As measured, Zr3Au (Pm-3n) has a volume of 20.64 Å³/atom (diffraction).
Q: What does r²SCAN give for A15 Zr3Au?
A: The atomic volume is 20.9 Å3/atom.

Task: estimate the HSE06 result for Y6WO12 (R-3).
Answer: theoretical bandgap energy 4.53 eV

Q: What does HSE06 give for α-diboron trioxide (P3121, #152)?
A: The valence-band N_v*K* at the HSE06 level is 3.7, the smallest principal hole effective mass (HSE06) is 8.80 m_e, the largest principal hole effective mass (HSE06) is 12.9 m_e, the min[E_VB1(k) − E_VB2(k)] for the top two valence bands near the VBM (HSE06) is 0.00 eV, the assured p-type complexity factor at the HSE06 level is 3.7 and the assured m*_DOS,h (HSE06) is 17.47 m_e.

Task: estimate the Boltzmann equation in r2SCAN, with Mg's mass set to 97 result for magnesium hafnate (MgHfO3) (R3c, #161) (temperature: 300, mass of: Mg, mass: 97.0).
Answer: relative coherence contribution to the lattice thermal conductivity at 300 K (BTE, r2SCAN, one element's mass changed) 2.89 %, four-phonon scattering fraction for heat-carrying modes at 300 K from the Boltzmann transport equation with r2SCAN and an altered atomic mass for one element 4.7 %, mean free path Λ_50 at which the normalized cumulative κ_lat reaches 0.5 (r²SCAN BTE, one element's mass modified, T = 300 K) 117.5 nm, r2SCAN phonon thermal conductivity in the a direction at 300 K from Boltzmann transport theory with one element's mass artificially altered 10.13 W/m·K, phonon thermal conductivity along the b axis at T = 300 K from r²SCAN Boltzmann transport calculations with the mass of one atomic species modified 10.13 W/m·K and κ_L along c at 300 K (r2SCAN BTE, mass of one atomic species changed) 11.41 W/m·K

Task: estimate the r²SCAN result for Ta3Si2 (P4/mbm, #127).
Answer: atomic volume 15.6 Å3/atom

Measurements on SrTiO3 (perovskite, Pm-3m) find a band gap of 3.25 eV (ellipsometry).
Q: What does DD-r2SCANH with spin-orbit coupling give for strontium titanium trioxide (SrTiO3) (Amm2, #38)?
A: The theoretical bandgap energy is 3.88 eV.

Task: estimate the r²SCAN result for the (411) facet of Sc4S3 (I-43d, #220).
Answer: specific surface energy 1.10 J/m2

Task: estimate the r²SCAN result for the (21-31) facet of LaZn5 (P6/mmm, #191).
Answer: specific surface energy 1.15 J/m2

Task: estimate the HSE06 result for Bi3AsSe3 (R3m, #160).
Answer: theoretical minimum direct band gap 0.09 eV

Q: What does r2SCAN+U give for Mg30MnVO32 (P4/mmm, #123) (remark: the magnetic order is undecided)?
A: The largest site-resolved magnetic moment is 4.20 μB, the spontaneous magnetization is 0.04 T and the energy of the lowest non-ferromagnetic order relative to the ferromagnetic state is -1 meV per magnetic atom.

Task: estimate the r²SCAN result for the (110) facet of antiperovskite Nd3InC.
Answer: electron work function 2.22 eV

Q: What does r²SCAN give for the (001) facet of orthorhombic La2CoO4?
A: The specific surface energy is 0.98 J/m2.

In the lab, LiBO2 (phase not stated) shows a density of 2.18 g/cm³ (298 K, monoclinic).
Q: What does r2SCAN+rVV10 give for tetragonal lithium metaborate?
A: The density is 2.92 g/cm^3, the formation energy ΔE_cp relative to the most competing phases is -42 meV per atom and the E_coh is 6.01 eV atom⁻¹.

Q: What does a fit to the RPA's screening (on r2SCAN's bands) give for SrSiO3 (Pm-3m)?
A: The reciprocal screening length is 1.56 Å⁻¹.

Task: estimate the r²SCAN result for Zr2ZnN (Cmcm, #63).
Answer: density 6.97 g/cm^3, formation energy ΔE_cp relative to the most competing phases 27 meV per atom, E_coh 5.56 eV atom⁻¹ and N(E_F) 0.48 per eV per atom

Q: What does r2SCAN+rVV10 give for LiVCl4 (P2/c) (temperature: 300) (remark: without scattering by spins)?
A: The largest principal value of the r2SCAN BTE lattice thermal conductivity tensor at 300 K is 4.33 W/m·K, the r2SCAN-BTE orientationally averaged lattice thermal conductivity at 300 K in the isotopically pure limit is 2.66 W/m·K, the BTE-calculated LTC along the a axis at 300 K using r2SCAN is 1.30 W/m·K, the phonon thermal conductivity along b at 300 K from r²SCAN Boltzmann transport calculations is 2.69 W/m·K and the lattice thermal conductivity along the c axis at 300 K (BTE, r2SCAN) is 4.33 W/m·K.